Q: What does GGA-PBE give for NbRu2Ti (P4/mmm)?
A: The D(E) averaged from about 0.2 eV below to about 0.2 eV above E_F is 0.899 states/eV per atom and the mean Fermi velocity ⟨v_F⟩ is 3.522 10⁵ m/s.

Q: What does GGA-PBE give for Al2Li3 (R-3m)?
A: The D(E) averaged from about 0.2 eV below to about 0.2 eV above E_F is 0.195 states/eV per atom.

Task: estimate the GGA-PBE result for In (Fm-3m).
Answer: D(E) averaged from about 0.2 eV below to about 0.2 eV above E_F 0.485 states/eV per atom, polycrystalline shear modulus in the Voigt-Reuss-Hill approximation 3.05 GPa, Hill Young's modulus E_H 8.89 GPa, C11 35.60 GPa, C12 34.65 GPa and C44 8.03 GPa
Experimentally, In (A6 (tetragonal), I4/mmm) has a shear modulus of 3.63 GPa. Experimentally, In (I4/mmm) has a Young's modulus of 10.8 GPa (annealed).

Task: estimate the GGA-PBEsol result for AgCoGaSb (Pmn2_1).
Answer: D(E) averaged from about 0.2 eV below to about 0.2 eV above E_F 0.613 states/eV per atom

Q: What does GGA-PBE give for PtSi2Ti (Pmmm)?
A: The D(E) averaged from about 0.2 eV below to about 0.2 eV above E_F is 0.539 states/eV per atom and the mean Fermi velocity ⟨v_F⟩ is 4.635 10⁵ m/s.

Q: What does GGA-PBE give for Ba2FeO6W double perovskite (Fm-3m) ((001) in-plane biaxial strain of +1%)?
A: The D(E) averaged from about 0.2 eV below to about 0.2 eV above E_F is 0.236 states/eV per atom, the spin polarisation in the vicinity of the Fermi level is -100 % and the maximum atom-resolved spin moment is 3.706 μB.
In experiments on unstrained Ba2FeO6W (I4/m), the ordered moment is 3.49 μB (for Fe, 10 K, neutron powder diffraction).

Task: estimate the PW91 result for Ru (Fm-3m).
Answer: D(E) averaged from about 0.2 eV below to about 0.2 eV above E_F 1.123 states/eV per atom and mean Fermi velocity ⟨v_F⟩ 6.656 10⁵ m/s

Task: estimate the r²SCAN result for CoGe2Ni (P2_1).
Answer: D(E) averaged from about 0.2 eV below to about 0.2 eV above E_F 0.467 states/eV per atom

Q: What does r2SCAN+rVV10 give for CSi (Imm2) (fixed GeC cell) (remark: doubtful)?
A: The D(E) averaged from about 0.2 eV below to about 0.2 eV above E_F is 0.147 states/eV per atom.

Task: estimate the r²SCAN result for ZrTiN2 (P4/mmm) (+2.25% biaxial strain in the (100) plane).
Answer: D(E) averaged from about 0.2 eV below to about 0.2 eV above E_F 0.435 states/eV per atom, mean Fermi velocity ⟨v_F⟩ 7.022 10⁵ m/s, elastic strain energy 18.24 meV atom⁻¹ and average in-plane stress (tensile positive) 11.48 GPa

Task: estimate the GGA-PBE result for K2O6WZr (P4/mmm) (shear strain of +1.5% between the [110] and [001] directions).
Answer: D(E) averaged from about 0.2 eV below to about 0.2 eV above E_F 0.093 states/eV per atom

Q: What does GGA-PBEsol give for CoRu (Pm-3m)?
A: The D(E) averaged from about 0.2 eV below to about 0.2 eV above E_F is 1.703 states/eV per atom, the mean Fermi velocity ⟨v_F⟩ is 3.143 10⁵ m/s, the spin polarisation in the vicinity of the Fermi level is -52.90 %, the maximum atom-resolved spin moment is 1.287 μB and the ΔE (vs. Cmmm phase) is -68.93 meV atom⁻¹.

Q: What does optB88-vdW give for HfTiW4 (F-43m)?
A: The D(E) averaged from about 0.2 eV below to about 0.2 eV above E_F is 0.450 states/eV per atom.

Task: estimate the WC result for FeCoB2 (Pmc21).
Answer: D(E) averaged from about 0.2 eV below to about 0.2 eV above E_F 0.567 states/eV per atom, spin polarisation in the vicinity of the Fermi level -64.75 % and maximum atom-resolved spin moment 0.987 μB

Q: What does GGA-PBEsol give for CGe4Si3Sn2 (R3m) (remark: doubtful)?
A: The D(E) averaged from about 0.2 eV below to about 0.2 eV above E_F is 0.139 states/eV per atom.

Task: estimate the GGA-PBEsol result for a sheet of Sn3S4Se2 (on the lattice of Mo3S4Se2) (remark: doubtful).
Answer: D(E) averaged from about 0.2 eV below to about 0.2 eV above E_F 0.385 states/eV per atom

Task: estimate the LDA result for Ta5NbN3 (Cm).
Answer: D(E) averaged from about 0.2 eV below to about 0.2 eV above E_F 0.354 states/eV per atom

Q: What does GGA-PBE give for Co2Mn (P-3m1) (uniaxially strained by -1% along [1-100])?
A: The D(E) averaged from about 0.2 eV below to about 0.2 eV above E_F is 1.550 states/eV per atom and the mean Fermi velocity ⟨v_F⟩ is 2.847 10⁵ m/s.

Task: estimate the GGA-PBEsol result for A15 Mo3Pt (Pm-3n) (remark: doubtful: the average over energy may be far from the value at the Fermi level itself, and can even change the other way).
Answer: D(E) averaged from about 0.2 eV below to about 0.2 eV above E_F 1.065 states/eV per atom

Q: What does LDA (VWN) give for Ti4CN3 (C2/m) (+2% biaxial strain in the (010) plane)?
A: The D(E) averaged from about 0.2 eV below to about 0.2 eV above E_F is 0.390 states/eV per atom.

Q: What does GGA-PBE give for CaMn2S3 (P-3m1)?
A: The D(E) averaged from about 0.2 eV below to about 0.2 eV above E_F is 0.351 states/eV per atom, the spin polarisation in the vicinity of the Fermi level is 38.36 % and the maximum atom-resolved spin moment is 4.204 μB.

Task: estimate the GGA-PBE result for WMoRu6 (P-6m2) (-1.5% biaxial strain in the (11-20) plane).
Answer: D(E) averaged from about 0.2 eV below to about 0.2 eV above E_F 1.016 states/eV per atom, elastic strain energy 12.40 meV atom⁻¹ and average in-plane stress (tensile positive) -9.324 GPa

Task: estimate the LDA result for CoPdRuSi6 (Imm2).
Answer: D(E) averaged from about 0.2 eV below to about 0.2 eV above E_F 0.235 states/eV per atom

Q: What does rev-vdW-DF2 give for BNbSi2 (R3m) (at 8 gigapascals)?
A: The D(E) averaged from about 0.2 eV below to about 0.2 eV above E_F is 0.415 states/eV per atom and the mean Fermi velocity ⟨v_F⟩ is 5.380 10⁵ m/s.

Task: estimate the r²SCAN result for Al2NiTi (Pmc2_1) ((100) in-plane biaxial strain of +2%).
Answer: D(E) averaged from about 0.2 eV below to about 0.2 eV above E_F 0.744 states/eV per atom

Q: What does GGA-PBE give for AsFeSi (F-43m)?
A: The D(E) averaged from about 0.2 eV below to about 0.2 eV above E_F is 0.778 states/eV per atom and the mean Fermi velocity ⟨v_F⟩ is 3.422 10⁵ m/s.

Q: What does GGA-PBEsol give for V3FeSi4 (R3) (on the lattice of Mn3FeSi4)?
A: The D(E) averaged from about 0.2 eV below to about 0.2 eV above E_F is 0.580 states/eV per atom.

Q: What does GGA-PBE give for FeNiPt2 (P4/mmm) (+3% biaxial strain in (110), no Poisson relaxation)?
A: The D(E) averaged from about 0.2 eV below to about 0.2 eV above E_F is 0.871 states/eV per atom, the spin polarisation in the vicinity of the Fermi level is -56.24 %, the maximum atom-resolved spin moment is 3.254 μB, the elastic strain energy is 34.15 meV atom⁻¹ and the average in-plane stress (tensile positive) is 12.39 GPa.

Task: estimate the GGA-PBE result for a freestanding sheet of ReTe2.
Answer: D(E) averaged from about 0.2 eV below to about 0.2 eV above E_F 0.717 states/eV per atom

Q: What does r²SCAN give for PtSe4Sn (P-3m1) ((0001) in-plane biaxial strain of -1.5%)?
A: The D(E) averaged from about 0.2 eV below to about 0.2 eV above E_F is 0.080 states/eV per atom.

Task: estimate the LDA result for MgZn3S4 (Pm-3m) (remark: doubtful).
Answer: D(E) averaged from about 0.2 eV below to about 0.2 eV above E_F 0.114 states/eV per atom

Task: estimate the WC result for AlC2Ti (P4/mmm).
Answer: D(E) averaged from about 0.2 eV below to about 0.2 eV above E_F 0.520 states/eV per atom and mean Fermi velocity ⟨v_F⟩ 4.267 10⁵ m/s